Q: What does PBEsol give for AgGe$_2$Ti in P4/nmm?
A: The min. optical phonon freq. at Γ (imag. as negative) is 60.60 cm^-1.

Task: estimate the r²SCAN+D3(BJ) result for C$_4$H$_6$N$_4$O$_3$S$_2$ in P$\bar{1}$ (at 6 gigapascals).
Answer: mean atomic volume 8.6 A^3/atom
In experiments on C4H6N4O3S2 (P-1) at ambient pressure, the volume is 10.81 Å³/atom (100 K, diffraction).

Q: What does PET-OMat-S (machine-learned potential) give for MnAlPb in P4/nmm (remark: without LO-TO splitting)?
A: The maximum zone-center phonon frequency (no LO-TO splitting) is 269 cm^-1.

Q: What does PET-OMat-S (machine-learned potential) give for Ag$_2$MgSe$_4$Si in I$\bar{4}$2m?
A: The min. optical phonon freq. at Γ (imag. as negative) is 35.66 cm^-1.

Task: estimate the r²SCAN result for AgZn$_5$ in P$\bar{6}$2m.
Answer: elastic modulus C$_{44}$ 60.88 GPa, Poisson's ratio from the Hill-averaged bulk and shear moduli 0.267, longitudinal sound velocity v$_l$ (polycrystalline) 4.589 km s⁻¹, transverse wave speed c$_T$ in a polycrystalline solid 2.589 km s⁻¹ and elastic Debye temperature θ$_D$ 351.6 K

Q: What does PBEsol give for Pt2Zn in Fd-3m?
A: The mean atomic volume is 16.5 A^3/atom.

Task: estimate the r²SCAN result for Ge$_4$Hf$_2$Ni$_4$Si in Immm.
Answer: mean density of states in a window of roughly ±0.4 eV centred on E$_F$ 0.428 states/eV per atom

Task: estimate the LDA+U result for Au$_2$Bi$_2$O$_4$Se$_2$Zr in I4/mmm (remark: doubtful: the gap is so narrow that the bands may be inverted).
Answer: m$_e$* 0.25 m_e

Task: estimate the LDA (VWN) result for MgLuPd4In2 in R-3m (-0.75% uniaxial strain along [0001]).
Answer: calculated bandgap energy 0.00 eV

Q: What does LDA give for CoFeGeRu in P3m1 (P3m1 atomic arrangement with 67% mixed pairs)?
A: The mean density of states in a window of roughly ±0.4 eV centred on E$_F$ is 1.033 states/eV per atom, the electron spin polarization in an energy window around E$_F$ is -43.38 % and the largest single-site spin moment (m$_{max}$) is 2.728 μ_B.

Task: estimate the HSE06+D3 result for HfSe$_6$Sn$_2$ in R$\bar{3}$ ((0001) biaxial strain, ε = -2%).
Answer: mean atomic volume 26.0 A^3/atom

Q: What does SCAN give for gamma-MoC in P-6m2 (+1.5% biaxial strain in the (0001) plane)?
A: The mean density of states in a window of roughly ±0.2 eV centred on E$_F$ is 0.205 states/eV per atom, the Fermi-surface average of v$_F$ is 5.736 10⁵ m/s, the E$_{strained}$ − E$_{unstrained}$ is 9.958 meV per atom and the average in-plane stress (σ$_{xx}$ + σ$_{yy}$)/2 (tensile > 0) is 11.29 GPa.

Task: estimate the mBEEF result for Hf$_6$N$_6$S$_2$Te in P$\bar{3}$1m.
Answer: mean atomic volume 14.7 A^3/atom

Task: estimate the HSE06 result for AsS$_2$Sc in C2/c.
Answer: calculated bandgap energy 0.00 eV

Task: estimate the MACE-MPA-0 (machine-learned potential) result for ordered Sn$_{0.25}$Si$_{0.75}$Te$_2$ in C2 (remark: without LO-TO splitting).
Answer: maximum zone-center phonon frequency (no LO-TO splitting) 329 cm^-1

Task: estimate the MEAM (force field) result for FeMn$_5$ in Cm ((100) biaxial strain, ε = -1.6%).
Answer: E$_{strained}$ − E$_{unstrained}$ 3.105 meV per atom and average in-plane stress (σ$_{xx}$ + σ$_{yy}$)/2 (tensile > 0) -2.619 GPa

Task: estimate the r²SCAN result for hcp tin in P6$_3$/mmc.
Answer: mean density of states in a window of roughly ±0.2 eV centred on E$_F$ 0.476 states/eV per atom, Fermi-surface average of v$_F$ 13.36 10⁵ m/s and energy difference ΔE relative to the diamond-type (A4) structure 239.9 meV per atom

Q: What does MEAM (force field) give for L12 Pd$_3$Ti ((111) biaxial strain, ε = -1.2%)?
A: The mean atomic volume is 14.7 A^3/atom.
In experiments on unstrained Pd3Ti (Pm-3m), the volume is 13.94 Å³/atom (diffraction).

Q: What does PBEsol give for Ti4CdSiC2 in P-6m2 (lattice fixed to that of Ti4InSiC2)?
A: The mean density of states in a window of roughly ±0.2 eV centred on E$_F$ is 0.451 states/eV per atom, the G$_{Hill}$ is 94.91 GPa, the Young's modulus E in the Hill approximation is 234.2 GPa, the elastic modulus C$_{11}$ is 290.3 GPa, the elastic modulus C$_{12}$ is 79.55 GPa and the elastic modulus C$_{13}$ is 75.82 GPa.

Task: estimate the r²SCAN+rVV10 result for HfSeTaTe$_3$ in Pm ((001) biaxial strain, ε = +1%).
Answer: calculated bandgap energy 0.00 eV

Q: What does PBEsol give for Mg3Al2S6 in R3?
A: The min. optical phonon freq. at Γ (imag. as negative) is 76.83 cm^-1, the mean high-frequency relative permittivity is 4.388, the mean long-wavelength refractive index is 2.095 and the signed birefringence (n$_ε$ − n$_ω$) is 0.017.

Q: What does Stillinger-Weber (force field) give for CdHg$_3$S$_7$Zn$_3$ in R3m?
A: The min. optical phonon freq. at Γ (imag. as negative) is 26.64 cm^-1.

Q: What does LDA give for a nanosheet of HfSe$_8$Ti$_2$Zr?
A: The electron work function is 5.57 eV.

Task: estimate the r²SCAN result for USn3 in P4/mmm (remark: doubtful).
Answer: maximum zone-centre phonon frequency ω$_{max}$ of the modelled cell 139.1 cm^-1

Q: What does r²SCAN give for Ba$_2$Cd$_2$OSb$_2$ in I4/mmm?
A: The mean density of states in a window of roughly ±0.2 eV centred on E$_F$ is 0.180 states/eV per atom.

Q: What does PBEsol give for BaCoO$_6$Ta in P312?
A: The G$_{Hill}$ is 35.13 GPa, the Young's modulus E in the Hill approximation is 94.20 GPa, the elastic modulus C$_{11}$ is 191.9 GPa, the elastic modulus C$_{12}$ is 102.0 GPa, the elastic modulus C$_{13}$ is 62.02 GPa and the elastic modulus C$_{33}$ is 109.2 GPa.

Task: estimate the r²SCAN result for Ca3WO6 in P21/c (+1% biaxial strain in the (100) plane) (remark: doubtful).
Answer: orientationally averaged effective hole mass (harmonic average) 4.196 m_e

Task: estimate the r²SCAN+rVV10 result for Cu2SnC2 in Imm2.
Answer: mean atomic volume 14.2 A^3/atom

Task: estimate the r²SCAN result for Mg$_2$Pb$_2$SSe$_3$ in P4mm ((110) biaxial strain, ε = +3%).
Answer: calculated minimum vertical band gap 1.477 eV

Q: What does r²SCAN give for La$_3$NbO$_7$ in Cmcm (uniaxially strained by +2.4% along [010], zero transverse strain)?
A: The E$_{strained}$ − E$_{unstrained}$ is 4.086 meV per atom and the σ (uniaxial, tension positive) is 3.967 GPa.

Q: What does r²SCAN give for R-niobium pentoxide (+2% (010) biaxial strain, out-of-plane dimension fixed)?
A: The orientationally averaged effective hole mass (harmonic average) is 1.996 m_e, the E$_{strained}$ − E$_{unstrained}$ is 10.67 meV per atom and the average in-plane stress (σ$_{xx}$ + σ$_{yy}$)/2 (tensile > 0) is 6.109 GPa.

Q: What does r²SCAN give for Br$_2$ClHK$_4$ in P2/m?
A: The min. optical phonon freq. at Γ (imag. as negative) is 48.56 cm^-1.